{"formula": "NaGa₄", "sg": "I4/mmm, tetragonal", "xc": "DFT-PBE", "mean atomic volume [Å^3/atom]": 21, "experiment": "volume 19.96 Å³/atom (diffraction)"}
{"formula": "SnPbO2", "sg": "Cmc21", "case": "at 1 GPa", "xc": "rev-vdW-DF2", "average electron effective mass [m_0]": 0.28}
{"formula": "ordered Pt₂Ge₁.₅Si₁.₅", "sg": "Pm, monoclinic", "xc": "SevenNet-0 (machine-learned potential)", "mean atomic volume [Å^3/atom]": 17}
{"formula": "ordered W₀.₂₅Mo₀.₇₅S₂", "sg": "Pmm2, orthorhombic", "case": "+1% equibiaxial strain in (010)", "xc": "r2SCAN+D3(BJ)", "distance from W to its farthest first-shell neighbor [Å]": 2.410, "perpendicular strain ε⊥ along the (010) normal [%]": -0.335}
{"formula": "RhCo", "sg": "Pm3̄m, cubic", "xc": "DFT (LDA)", "DOS near EF (about ±0.2 eV) [states/eV per atom]": 1.966, "average Fermi velocity [10⁵ m/s]": 2.515, "degree of spin polarisation around EF [%]": -50.53, "maximum site-projected spin moment [Bohr magnetons]": 1.988}
{"formula": "Ta₆GaSn", "sg": "P6̄m2, hexagonal", "xc": "DFT (LDA)", "remark": "doubtful: it includes the strain energy of another functional's geometry", "formation energy [eV/atom]": 0.1}
{"formula": "GeSc₂S₂Te₂", "sg": "I4̄m2, tetragonal", "xc": "DFT-r2SCAN", "mean atomic volume [Å^3/atom]": 25}
{"formula": "TaMoIrCo₅", "sg": "Amm2, orthorhombic", "xc": "DFT (LDA)", "DOS near EF (about ±0.2 eV) [states/eV per atom]": 0.968, "maximum site-projected spin moment [Bohr magnetons]": 0.000}
{"formula": "SnSb2Se2Te2", "sg": "R3m", "case": "+1% uniaxial strain along [1-100]", "xc": "rev-vdW-DF2", "mean atomic volume [Å^3/atom]": 30}
{"formula": "ordered W₀.₂₅Mo₀.₇₅S₀.₂₅Se₁.₇₅", "case": "two-dimensional structure, in-plane strain: -2%, biaxial", "xc": "GFN1-xTB (tight binding)", "calculated minimum direct band gap [eV]": 1.722}
{"formula": "TaWMo2P4", "sg": "Pmm2", "case": "+1.6% biaxial strain in the (001) plane", "xc": "DFT-PBE", "DOS near EF (about ±0.2 eV) [states/eV per atom]": 0.394, "ΔE vs. the undeformed cell [meV/atom]": 10.12, "avg. in-plane stress (+ = tension) [GPa]": 6.759}
{"formula": "GaAlN2", "sg": "P3m1", "xc": "GW (G₀W₀@PBE)", "calculated Eg [eV]": 3.9}
{"formula": "ordered AlAs₀.₅Sb₀.₅", "sg": "R3m, rhombohedral", "xc": "DFT-r2SCAN", "remark": "doubtful: it includes the strain energy of another functional's geometry", "formation energy [eV/atom]": -0.4}
{"formula": "Ge3Se2S4", "sg": "P-1", "xc": "PET-OMAD-S+D3(BJ) (machine-learned potential)", "G_VRH [GPa]": 25.48, "aggregate Young's modulus Y (VRH) [GPa]": 65.02, "ν_VRH": 0.276}
{"formula": "Hg₆S₅Se", "sg": "P3m1, trigonal", "case": "lattice parameters set to Cd₆S₅Se values", "xc": "DFT-PBE", "calculated Eg [eV]": 0.0}
{"formula": "Ga₂AlN₃", "sg": "Cm, monoclinic", "xc": "MACE-MPA-0 (machine-learned potential)", "ΔE relative to the Imm2 configuration [meV/atom]": 2.177}
{"formula": "perovskite-type rubidium niobate", "sg": "Amm2, orthorhombic", "case": "+2.4% axial strain along [001] at fixed cross-section", "xc": "DFT-PBEsol", "remark": "doubtful", "shortest O–neighbor distance in the first coordination shell [Å]": 1.856}
{"formula": "WMo5", "sg": "C2/m", "case": "+3% biaxial strain in the (100) plane", "xc": "WC", "DOS near EF (about ±0.2 eV) [states/eV per atom]": 0.606}
{"formula": "ordered ZrSi₀.₅Ge₀.₅", "sg": "Pmn2₁, orthorhombic", "xc": "DFT (LDA)", "formation energy [eV/atom]": -1.0}
{"formula": "ordered HgS₀.₅Se₀.₅", "sg": "P3m1, trigonal", "xc": "SevenNet-0 (machine-learned potential)", "remark": "without LO-TO splitting", "maximum zone-center phonon frequency (no LO-TO splitting) [cm-1]": 222}
{"formula": "Zr3TiO8", "sg": "I-42m", "case": "+1.5% biaxial strain in the (001) plane", "xc": "DFT-PBE", "perpendicular strain ε⊥ along the (001) normal [%]": -0.925}
{"formula": "La₂YAlO₆", "sg": "P4/mmm, tetragonal", "case": "lattice parameters set to La₂ScAlO₆ values", "xc": "DFT-PBEsol", "calculated Eg [eV]": 1.3}
{"formula": "ordered Ga₁.₅Al₀.₅PN", "sg": "P3m1, trigonal", "xc": "DFT-PBEsol", "mean atomic volume [Å^3/atom]": 16}
{"formula": "magnesium hafnate", "sg": "R3m, rhombohedral", "case": "lattice parameters set to MgTiO₃ values", "xc": "vdW-DF-cx", "average electron effective mass [m_0]": 0.37}
{"formula": "ordered W₀.₅Mo₀.₅S₂", "sg": "P3̄m1, trigonal", "case": "-2% equibiaxial strain in (0001)", "xc": "PBE+D3(BJ)", "unit-cell edge length a [Å]": 3.088, "unit-cell parameter c [Å]": 24.36, "crystal density [g/cm³]": 6.736, "average distance from each atom to its closest neighbor [Å]": 2.391, "shortest S–neighbor distance in the first coordination shell [Å]": 2.386, "distance from S to its farthest first-shell neighbor [Å]": 2.395}
{"formula": "ordered HfS₀.₂₅Se₁.₇₅", "sg": "Cm, monoclinic", "xc": "PBE+D3(BJ)", "formation energy [eV/atom]": -1.4}
{"formula": "ScTlSeTe", "sg": "R3m, rhombohedral", "case": "lattice parameters set to ErTlSeTe values", "xc": "DFT-PBE", "average distance from each atom to its closest neighbor [Å]": 3.041, "mean Sc-site bond distance (CN = 6) [Å]": 2.924}
{"formula": "Pt₅InAl", "sg": "P4/mmm, tetragonal", "xc": "DFT-PBE", "elastic constant C33 [GPa]": 217.6, "elastic constant C44 [GPa]": 63.61, "ν_VRH": 0.359, "polycrystalline longitudinal elastic wave velocity vl [km/s]": 4.002, "transverse elastic wave velocity in the polycrystal [km/s]": 1.876, "Debye temperature from elastic constants [K]": 246.0}
{"formula": "MgCd₂S₂Se", "sg": "P3m1, trigonal", "xc": "SevenNet-0 (machine-learned potential)", "mean atomic volume [Å^3/atom]": 26}
{"formula": "Mn₂PBr", "sg": "R3m, rhombohedral", "xc": "DFT (LDA)", "average Fermi velocity [10⁵ m/s]": 2.235, "maximum site-projected spin moment [Bohr magnetons]": 3.679}
{"formula": "Pt₄GeV", "sg": "P6̄m2, hexagonal", "case": "+1.2% equibiaxial strain in (0001)", "xc": "DFT-PBEsol", "mean atomic volume [Å^3/atom]": 15}
{"formula": "Pb₃ZrTi₂O₉", "sg": "Pmm2, orthorhombic", "case": "+1.5% [100] uniaxial strain", "xc": "r2SCAN+rVV10", "calculated minimum direct band gap [eV]": 2.635}